Relaxed structures from a DFT study of P on Zr's site in ZrSiO4 (I41/amd)

They can include metastable forms and reference structures, such as a clean host or a free molecule. Learned potentials proposed many of the starting structures, and made any amorphous part.

A periodic cell (O64PSi16Zr15, charge -1), relaxed in r2SCAN with forces of up to 0.18 eV/Å left:
96
Lattice="6.6226 -6.6226 5.988 6.6226 6.6226 5.988 -6.6226 -6.6226 5.988" pbc="T T T"
O -1.244 -1.596 2.672
O 1.207 -1.603 2.686
Si -0.026 -1.63 3.741
Zr 3.35 1.634 3.75
O 3.267 -2.882 4.146
O 3.314 -0.447 4.155
O -0.053 -2.864 4.796
O -0.06 -0.412 4.812
Zr 0.011 -4.969 5.235
Si 3.266 -1.668 5.243
O -4.515 -4.974 5.658
O -2.078 -4.982 5.665
O 2.114 -4.981 5.666
O 4.561 -4.948 5.675
O 2.089 1.641 5.673
O 4.519 1.67 5.654
O 1.98 -1.64 6.238
O 4.402 -1.714 6.351
Si -3.296 -4.982 6.735
Si 3.332 -4.977 6.741
P 7.021 -2.05 6.745
Zr -0.009 -1.663 6.734
Si 3.315 1.653 6.737
Zr 6.627 4.979 6.736
O 6.626 -6.113 7.133
O -0.006 -3.758 7.135
O 6.844 -3.695 7.133
O 6.682 0.563 7.119
O 0.005 -6.195 7.176
O 6.608 2.988 7.232
O -3.295 -6.2 7.804
O 3.332 -6.201 7.811
O -3.305 -3.763 7.812
O 3.296 -3.772 7.816
O 3.298 0.448 7.817
O 3.325 2.879 7.801
Zr -3.309 -8.288 8.241
Zr 3.296 -8.284 8.23
Si 0.008 -4.96 8.238
Si 6.672 -4.936 8.24
Zr 3.385 -1.668 8.179
Si 6.635 1.701 8.224
O 1.214 -8.334 8.636
O 7.833 -1.76 8.631
O 1.222 -1.672 8.631
O -1.222 -8.353 8.664
O -1.216 -1.674 8.679
O 5.284 -1.692 8.851
O 7.873 -4.971 9.311
O -1.233 -4.92 9.276
O 1.244 -4.918 9.276
O 5.423 -4.883 9.262
O 5.417 1.653 9.316
O 7.847 1.701 9.323
Si 0.004 -8.263 9.741
Zr 3.29 -4.946 9.726
Si 0.034 -1.689 9.73
Si 6.605 -1.662 9.719
Zr 3.335 1.616 9.721
Zr 9.921 1.667 9.733
O 3.314 -9.527 10.149
O 3.227 -7.08 10.199
O 3.263 -2.901 10.184
O 9.938 -2.876 10.165
O 3.266 -0.422 10.182
O 9.928 -0.44 10.156
O 0.034 -6.94 10.607
O 0.103 -9.495 10.821
O 0.017 -2.878 10.827
O 6.677 -2.871 10.824
O 0.02 -0.439 10.78
O 6.697 -0.434 10.792
Zr 0.021 -11.614 11.177
Si 3.28 -8.328 11.222
Zr 6.632 -4.953 11.224
Si 3.304 -1.663 11.22
Si 9.939 -1.656 11.236
Zr 0.011 -5.041 11.28
O 2.116 -4.952 11.642
O 4.545 -4.988 11.648
O 2.041 -8.497 12.332
O 4.459 -8.281 12.327
O 2.104 -1.65 12.325
O 4.539 -1.662 12.283
O 8.727 -1.658 12.309
O 11.162 -1.635 12.293
Si 3.32 -4.989 12.718
Zr 6.629 -1.659 12.724
O 6.624 -3.761 13.138
O 6.602 -6.194 13.152
O 3.292 -6.218 13.785
O 3.326 -3.772 13.794
Si 6.623 -4.973 14.211
Zr 3.338 -8.302 14.274
O 5.406 -4.963 15.29
O 7.843 -4.973 15.281

A periodic cell (O64PSi16Zr15, atomic moments summing to 0.8 μB), relaxed in r2SCAN with forces of up to 0.21 eV/Å left:
96
Lattice="6.6226 -6.6226 5.988 6.6226 6.6226 5.988 -6.6226 -6.6226 5.988" pbc="T T T"
O -1.236 -1.607 2.669
O 1.213 -1.612 2.682
Si -0.017 -1.64 3.741
Zr 3.351 1.631 3.754
O 3.28 -2.878 4.158
O 3.332 -0.449 4.158
O -0.043 -2.869 4.801
O -0.049 -0.42 4.813
Zr 0.009 -4.976 5.221
Si 3.312 -1.663 5.255
O -4.534 -4.954 5.672
O -2.084 -4.988 5.662
O 2.115 -4.983 5.66
O 4.564 -4.947 5.675
O 2.084 1.644 5.667
O 4.514 1.684 5.652
O 2.018 -1.639 6.247
O 4.462 -1.707 6.359
Si -3.3 -4.979 6.736
Si 3.329 -4.977 6.742
P 7.125 -2.155 6.74
Zr 0.014 -1.662 6.724
Si 3.309 1.658 6.735
Zr 6.631 4.95 6.747
O 6.622 -6.11 7.121
O -0.007 -3.759 7.124
O 6.807 -3.679 7.143
O 6.674 0.504 7.113
O 0 -6.206 7.175
O 6.605 2.948 7.224
O -3.29 -6.194 7.81
O 3.327 -6.202 7.811
O 3.295 -3.769 7.815
O -3.325 -3.744 7.8
O 3.283 0.453 7.818
O 3.323 2.882 7.802
Zr -3.302 -8.29 8.244
Zr 3.3 -8.286 8.232
Si 0.003 -4.958 8.231
Zr 3.358 -1.662 8.178
Si 6.631 1.654 8.217
Si 6.662 -4.966 8.253
O 7.712 -1.804 8.448
O 1.216 -1.678 8.624
O -1.211 -8.39 8.709
O 1.219 -8.363 8.673
O -1.215 -1.68 8.684
O 5.237 -1.689 8.859
O 7.872 -4.976 9.301
O -1.239 -4.895 9.268
O 1.239 -4.906 9.27
O 5.417 -4.89 9.264
O 5.414 1.634 9.312
O 7.847 1.687 9.313
Zr 3.279 -4.935 9.733
Si 0.039 -1.694 9.73
Si 6.57 -1.672 9.688
Zr 3.335 1.616 9.717
Zr 9.911 1.68 9.726
Si 0.016 -8.227 9.772
O 9.893 -2.861 10.149
O 9.903 -0.444 10.146
O 3.32 -9.529 10.159
O 3.235 -7.072 10.195
O 3.25 -2.894 10.188
O 3.241 -0.417 10.191
O 0.032 -6.892 10.598
O 0.021 -2.872 10.834
O 6.708 -2.875 10.784
O 0.023 -0.44 10.777
O 6.735 -0.445 10.75
O 0.147 -9.369 11.01
Zr 0.013 -11.654 11.165
Si 3.31 -8.317 11.205
Zr 6.628 -4.956 11.232
Si 3.303 -1.659 11.229
Si 9.926 -1.653 11.24
Zr 0.008 -5.015 11.282
O 2.112 -4.951 11.646
O 4.547 -4.983 11.648
O 2.024 -8.462 12.317
O 4.455 -8.279 12.337
O 4.551 -1.656 12.283
O 8.723 -1.654 12.325
O 2.103 -1.648 12.334
O 11.162 -1.637 12.282
Si 3.321 -4.985 12.717
Zr 6.632 -1.668 12.724
O 6.622 -3.755 13.124
O 6.604 -6.196 13.166
O 3.291 -6.222 13.782
O 3.327 -3.77 13.799
Si 6.62 -4.959 14.208
Zr 3.379 -8.289 14.279
O 5.411 -4.936 15.302
O 7.829 -4.926 15.297

A periodic cell (O64PSi16Zr15, atomic moments summing to 0.8 μB), relaxed in r2SCAN with forces of up to 0.19 eV/Å left:
96
Lattice="6.6226 -6.6226 5.988 6.6226 6.6226 5.988 -6.6226 -6.6226 5.988" pbc="T T T"
O -1.231 -1.608 2.687
O 1.213 -1.61 2.693
Si -0.013 -1.629 3.759
Zr 3.344 1.642 3.753
O 3.311 -2.881 4.153
O 3.356 -0.452 4.172
O -0.031 -2.851 4.83
O -0.034 -0.407 4.822
Zr 0.005 -4.972 5.243
Si 3.358 -1.676 5.258
O -4.548 -4.952 5.667
O -2.098 -4.98 5.668
O 2.118 -4.975 5.667
O 4.571 -4.945 5.677
O 2.085 1.638 5.663
O 4.52 1.669 5.66
O 4.566 -1.764 6.332
O 2.094 -1.646 6.285
P 6.928 -2.168 6.381
Si -3.316 -4.974 6.74
Si 3.335 -4.974 6.743
Zr 0.014 -1.656 6.742
Si 3.31 1.646 6.734
Zr 6.633 4.947 6.762
O 6.628 -6.082 7.129
O -0.006 -3.757 7.15
O 6.753 -3.615 7.074
O 6.655 0.522 7.123
O 0.005 -6.198 7.178
O 6.615 2.952 7.231
O -3.314 -6.194 7.811
O 3.337 -6.199 7.814
O -3.326 -3.75 7.809
O 3.303 -3.767 7.82
O 3.311 0.437 7.814
O 3.317 2.872 7.802
Zr -3.318 -8.286 8.237
Zr 3.312 -8.287 8.226
Si 0.005 -4.965 8.242
Si 6.653 -4.891 8.224
Zr 3.403 -1.669 8.216
Si 6.63 1.661 8.234
O 1.219 -8.333 8.639
O 1.227 -1.688 8.631
O -1.225 -8.332 8.662
O -1.212 -1.688 8.663
O 7.896 -1.703 8.705
O 5.294 -1.674 8.859
O -1.227 -4.961 9.295
O 1.234 -4.955 9.293
O 5.416 -4.855 9.251
O 7.862 -4.909 9.28
O 5.413 1.658 9.326
O 7.843 1.69 9.33
Si 0.003 -8.192 9.683
Zr 3.287 -4.944 9.736
Si 0.026 -1.732 9.714
Si 6.634 -1.641 9.706
Zr 3.337 1.619 9.719
Zr 9.911 1.664 9.725
O 3.289 -9.526 10.144
O 3.216 -7.074 10.184
O 3.256 -2.892 10.183
O 9.971 -2.879 10.181
O 3.246 -0.421 10.187
O 9.975 -0.43 10.18
O 0.052 -7.001 10.717
O 0.015 -2.899 10.833
O 6.673 -2.857 10.822
O 0.017 -0.484 10.781
O 6.682 -0.424 10.81
O 0.066 -9.425 10.873
Zr 0.005 -11.739 11.145
Si 3.253 -8.319 11.205
Zr 6.627 -4.931 11.225
Si 3.298 -1.66 11.23
Si 9.959 -1.656 11.246
Zr 0.008 -5.018 11.303
O 4.545 -4.988 11.645
O 2.112 -4.951 11.651
O 1.894 -8.49 12.234
O 4.388 -8.28 12.342
O 4.532 -1.655 12.291
O 8.74 -1.654 12.313
O 2.09 -1.648 12.327
O 11.179 -1.64 12.313
Si 3.323 -4.985 12.722
Zr 6.628 -1.658 12.683
O 6.621 -3.75 13.136
O 6.611 -6.196 13.154
O 3.288 -6.21 13.794
O 3.328 -3.763 13.796
Si 6.622 -4.967 14.202
Zr 3.291 -8.291 14.297
O 5.414 -4.956 15.296
O 7.832 -4.957 15.29
